CaFeO2 in P-4m2, tetragonal was studied in r²SCAN+rVV10, where its calculated band-gap energy equals 0.84 eV. Within HSE06, Ti2O3(OH)2·2H2O in Fmm2 is found to have a calculated band-gap energy of 4.58 eV. Within GW (G0W0 from r²SCAN), Mg2ThSiN4 in I-42m, tetragonal (start: r²SCAN) is found to have a calculated band-gap energy of 4.50 eV. Within HSE06, anatase-type SnO2 is found to have a calculated band-gap energy of 3.39 eV. As measured, SnO2 (P42/mnm) has a band gap of 3.6 eV (300 K, optical). Within HSE06, Bi(CN2)F in Pmmm, orthorhombic is found to have a calculated band-gap energy of 1.90 eV. Within HSE06, KGe7As8P3 in Pmc21, orthorhombic is found to have a calculated band-gap energy of 1.88 eV. ZnSiSb2 in I-42d, tetragonal was studied in HSE06, where its calculated band-gap energy equals 1.18 eV. Lu(IO3)(OH)2 in P1 was studied in HSE06, where its calculated band-gap energy equals 4.79 eV. Within optB86b-vdW, InOCl in Pmmn is found to have a calculated band-gap energy of 2.38 eV. CsTmS2 in P63/mmc, hexagonal was studied in HSE06 (remark: 4f levels left out), where its calculated band-gap energy equals 3.11 eV. Within HSE06, PtSnTe in P213 is found to have a calculated band-gap energy of 0.25 eV. Within HSE06, SnSeS in P21/m, monoclinic is found to have a calculated band-gap energy of 1.55 eV. In the lab, SnSeS (alloy, P-3m1) shows a band gap of 1.59 eV (nanostructure, diffuse reflectance). Within r2SCAN, CaAlSi in I41md is found to have a calculated band-gap energy of 0.00 eV. Experiment gives CaAlSi (P-6m2) a band gap of 0 eV (a metal, no gap). Within PBEsol, NaBaPtH5 in Imm2, orthorhombic is found to have a calculated band-gap energy of 1.15 eV. Within r²SCAN+rVV10, CsSrAs in Pnma, orthorhombic is found to have a calculated band-gap energy of 1.88 eV. TlBO3 in R-3c, rhombohedral was studied in r2SCAN, where its calculated band-gap energy equals 1.19 eV. Within G0W0 with spin-orbit coupling, TaO(PO4) in Ama2 is found to have a calculated band-gap energy of 5.92 eV. Tl2Cr2O7 in C2/c was studied in G0W0 with spin-orbit coupling, where its calculated band-gap energy equals 3.64 eV. ZrMo3Tc4 in Im-3m, cubic was studied in PBEsol, where its calculated band-gap energy equals 0.00 eV. Within HSE06, RbBaLaTi3O9 in Cm, monoclinic is found to have a calculated band-gap energy of 3.20 eV. Na2CdSnS4 in I-42m was studied in HSE06, where its calculated band-gap energy equals 2.63 eV. Within HSE06, NaZnNb3O9 in R-3, rhombohedral is found to have a calculated band-gap energy of 4.89 eV. Ge2S3 in Cmcm, orthorhombic was studied in HSE06, where its calculated band-gap energy equals 2.35 eV. AgSbTe2 in Fd-3m, cubic was studied in HSE06, where its calculated band-gap energy equals 0.00 eV. As measured, AgSbTe2 (alloy, Fm-3m) has a band gap of 0.3 eV (optical reflectance). Within HSE06, LiI in P63/mmc, hexagonal is found to have a calculated band-gap energy of 5.35 eV. In the lab, LiI (Fm-3m) shows a band gap of 6.0 eV. Within HSE06+D3, LiInS2 in Pmc21, orthorhombic is found to have a calculated band-gap energy of 3.18 eV. Measurements on LiInS2 (Pna21) find a band gap of 3.56 eV (295 K, optical transmittance). Ca5Si2N6 in C2/m, monoclinic was studied in DD-RSH-CAM, where its calculated band-gap energy equals 4.36 eV. Within HSE06+D3, wurtzite GaAs is found to have a calculated band-gap energy of 1.53 eV. When GaAs (zincblende, F-43m) is measured, the band gap is 1.42 eV (300 K, spectroscopic ellipsometry). Within HSE06, HfZrO2Se2 in P4mm is found to have a calculated band-gap energy of 2.22 eV. Within r2SCAN, Cr5B3 in I4/mcm is found to have a calculated band-gap energy of 0.00 eV. In experiments on Cr5B3 (I4/mcm), the band gap is 0 eV (metallic, no gap). KH4ClF4 in R3, rhombohedral was studied in r²SCAN+rVV10, where its calculated band-gap energy equals 6.58 eV. PbLa2S4 in I-42d, tetragonal was studied in HSE06, where its calculated band-gap energy equals 2.78 eV.